First-principles data

According to DFT (PBEsol), InBeN [P21/c, monoclinic] has a V/N of 13.2 Å3/atom.

At the r2SCAN meta-GGA level, ordered PbS0.5Te0.5 [P4/nmm, tetragonal] shows a V/N of 31.0 Å3/atom.

At the CHGNet 0.3.0 (machine-learned potential) level, ThCr2Si2-type PrCo2Si2 (biaxial ε_∥ = -0.8%, (001) plane) shows a V/N of 15.7 Å3/atom.

According to PET-OMat-S+D3(BJ) (machine-learned potential), RbCuTiN2 [P-4m2] (+0.8% biaxial strain in the (110) plane) has a V/N of 16.6 Å3/atom.

At the DFT (PBEsol) level, ordered Sn1.5Si1.5Ge2C [Pmm2, orthorhombic] (biaxial ε_∥ = -2%, (100) plane) shows a V/N of 19.5 Å3/atom.

In experiments on unstrained TiS2 (P-3m1), the volume is 19.14 Å³/atom (diffraction). At the GFN1-xTB (tight binding) level, TiS2 [P-3m1, trigonal] (biaxial ε_∥ = +3%, (0001) plane) (remark: doubtful: it relaxed to a cell whose proportions differ from the given one's by over 8%) shows a V/N of 18.0 Å3/atom.

According to DFT (PBEsol), ordered Y3Sc0.5Al0.5N4 [P2/m, monoclinic] (+0.5% [100] uniaxial strain) has a V/N of 13.2 Å3/atom.

According to DFT (PBE), half-Heusler YPdBi [F-43m] has a V/N of 25.4 Å3/atom.

According to CHGNet 0.3.0 (machine-learned potential), Nb2CN [Pm, monoclinic] (biaxial ε_∥ = -1%, (100) plane) has a V/N of 11.2 Å3/atom.

At the DFT (PBE) level, ordered Ga0.5AlIn0.5O3 [Cm, monoclinic] (biaxial ε_∥ = +2%, (001) plane) shows a V/N of 11.2 Å3/atom.

At the r²SCAN+D3(BJ) level, Sn5ZnO6 [P4mm, tetragonal] shows a V/N of 17.2 Å3/atom.

At the PET-MAD-S 1.6+D3(BJ) (machine-learned potential) level, ZrSi3O8 [P2/m, monoclinic] shows a V/N of 8.9 Å3/atom.

At the MACE-MPA-0 (machine-learned potential) level, CsAuO2 [P63/mmc, hexagonal] shows a V/N of 17.6 Å3/atom.

When unstrained MnSe (P63mc) is measured, the volume is 24.70 Å³/atom (diffraction). At the DFT (PBEsol) level, NiAs-type MnSe [P63/mmc, hexagonal] (biaxial ε_∥ = +1%, (0001) plane) shows a V/N of 17.9 Å3/atom.

At the PET-OMat-S (machine-learned potential) level, Mg6PdSb [Amm2, orthorhombic] shows a V/N of 21.3 Å3/atom.

When Li13Sn5 (P-3m1) at ambient pressure is measured, the volume is 18.20 Å³/atom (diffraction). According to SevenNet-0 (machine-learned potential), Li13Sn5 [P-3m1] (at 3 GPa) has a V/N of 16.7 Å3/atom.